| Compound | Symmetry | Case | Method | Remark | Calculated VBM–CBM gap [eV] | experiment |
|---|---|---|---|---|---|---|
| Sb<sub>3</sub>Al<sub>5</sub>PAs<sub>7</sub> | Pm, No. 6 | - | PBEsol+D3(BJ) | - | 0.00 | - |
| PbTi<sub>4</sub>C<sub>2</sub>Se | P-6m2, No. 187 | - | DFT-HSE06 | - | 0.00 | - |
| magnesium metagermanate (MgGeO<sub>3</sub>) | P2<sub>1</sub>/m, No. 11 | at 1 GPa | HSE06+D3 | - | 5.21 | MgGeO3 (Pbca) at ambient pressure: optical gap 5.68 eV (polycrystal, 295 K, diffuse reflectance) |
| Mn<sub>6</sub>Te<sub>5</sub>S | R3, No. 146 | +0.8% uniaxial strain along [11-20] | DFT-HSE06 | - | 1.64 | - |
| C<sub>9</sub>H<sub>7</sub>P<sub>3</sub> | P-1, No. 2 | - | HSE06+D3 | - | 1.92 | - |
| SnHg<sub>2</sub>SiAs<sub>4</sub> | I-42m, No. 121 | - | MVS | - | 0.16 | - |
| MnKAs | P4/nmm, No. 129 | - | rev-vdW-DF2 | not the ground state | 0.00 | - |
| orthorhombic barium indium oxide | - | -1% biaxial strain in the (001) plane | DFT-HSE06 | - | 2.25 | Ba2In2O5 (Ima2): optical gap 2.94 eV (at an unstated temperature, by diffuse reflectance spectroscopy, on a polycrystal) |
| SnHgCu<sub>2</sub>S<sub>2</sub>Se<sub>2</sub> | Ama2, No. 40 | - | optPBE-vdW | - | 0.00 | - |
| Sc2Fe4SiGeC2 | Amm2 | - | AM05 | - | 0.00 | - |
| tungsten monocarbide (WC) | I4<sub>1</sub>/amd, No. 141 | - | DFT-PBEsol | - | 0.00 | WC (P-6m2): band gap 0 eV (a metal, no gap) |
| C<sub>14</sub>H<sub>14</sub>Cl<sub>2</sub>ZnN<sub>2</sub>O | P-1, No. 2 | on the lattice of C14H14Cl2HgN2O | HSE06+D3 | - | 2.90 | - |
| C10H8BCl2N2 | P-1 | at 2 GPa | DFT (LDA) | doubtful: the gap is so narrow that the bands may be crossed or inverted | 0.11 | - |
| lithium tetrachlorogallate (LiGaCl<sub>4</sub>) | I-4, No. 82 | - | DFT-HSE06 | - | 6.42 | - |
| NiAs-type ScTe | P63/mmc | -2.4% uniaxial strain along [11-20], other dimensions held | DFT-PBEsol | - | 0.00 | - |
| CN<sub>6</sub>O | Pnma, No. 62 | at 2 GPa | HSE06+D3(BJ) | - | 4.69 | - |
| AlGaPt<sub>2</sub>Zr<sub>2</sub> | P-6m2, No. 187 | +6.75% shear strain between [1-100] and [0001] | DFT-HSE06 | - | 0.00 | - |
| NbWSe2Te2 | P3m1 | +1% biaxial strain in the (0001) plane | rev-vdW-DF2 | - | 0.00 | - |
| NbMnNi2 | I4/mmm | on the lattice of MoMnNi2 | OFR2 | - | 0.00 | - |
| Rh<sub>2</sub>ScYTe<sub>2</sub> | P-4m2, No. 115 | - | SCAN0 | - | 1.70 | - |
| CuAgLi<sub>5</sub> | Imm2, No. 44 | - | DFT-HSE06 | doubtful: it relaxed to a cell whose proportions differ from the given one's by over 8% | 0.00 | - |
| Bi<sub>2</sub>Y<sub>4</sub>Se<sub>9</sub> | P-1, No. 2 | on the lattice of Bi2Sb4Se9 | evGW0@PBEsol | - | 2.44 | - |
| wurtzite-derived zinc silicon nitride | - | +3.6% shear strain between [100] and [010] | DFT (LDA) | - | 3.38 | - |
| C<sub>2</sub>H<sub>10</sub>N<sub>2</sub>OSe<sub>3</sub>W | P2<sub>1</sub>/c, No. 14 | - | MN12-SX | - | 2.87 | - |
| NiAs-type MgTe | P63/mmc | -0.5% uniaxial strain along [1-100] | HLE17 | - | 1.51 | unstrained MgTe (phase not stated): band gap 3.6 eV |
| chalcopyrite copper aluminum selenide | - | +0.5% uniaxial strain along [001] | vdW-DF3-opt2 | - | 0.92 | unstrained CuAlSe2 (chalcopyrite, I-42d): band gap 2.67 eV (298 K) |
| HgCd<sub>4</sub>Se<sub>2</sub>Te<sub>3</sub> | R3m, No. 160 | +3.6% uniaxial strain along [11-20], other dimensions held | DFT-r2SCAN | - | 0.24 | - |
| CrRuP | Pnma | +1.6% biaxial strain in the (001) plane | DFT-HSE06 | - | 0.25 | - |
| RbKCdO2 | I4mm | +3% biaxial strain in the (001) plane, other dimensions held | DFT-HSE06 | - | 2.95 | - |
| MnCu<sub>4</sub>Te<sub>3</sub>Se | Cm, No. 8 | - | PBEsol+DMFT | - | 0.00 | - |
| Sc3Zn4Si4 | Immm | - | GAM | - | 0.00 | - |
| Cu<sub>6</sub>SrF<sub>8</sub> | R-3, No. 148 | - | DFT-HSE06 | - | 1.91 | - |